Computed values

BaFeTeO6 in P312 by r2SCAN+U => volume 14.9 Å^3/atom
niobium aluminum carbide (Nb$_{3}$AlC$_{2}$) in P6$_{3}$/mmc by DFT (PBEsol) => volume 13.2 Å^3/atom
orthorhombic Y2TiO5 in Pnma by r2SCAN meta-GGA => volume 13.4 Å^3/atom
TiAu$_{4}$ intermetallic in I4/m by r2SCAN meta-GGA => volume 17.0 Å^3/atom
BiSb$_{3}$Se$_{6}$ in P2$_{1}$/m by r2SCAN+rVV10 => volume 28.4 Å^3/atom
BaCuTe$_{2}$O$_{7}$ in Ama2 by r2SCAN meta-GGA => volume 14.1 Å^3/atom [experiment: volume 13.85 Å³/atom (diffraction)]
scandium manganese antimonide (Sc$_{6}$MnSb$_{2}$) in P-62m by r2SCAN meta-GGA => volume 22.9 Å^3/atom
manganese iron zinc nitride (Mn$_{6}$FeZnN$_{2}$) in P4/mmm by r2SCAN meta-GGA => volume 12.2 Å^3/atom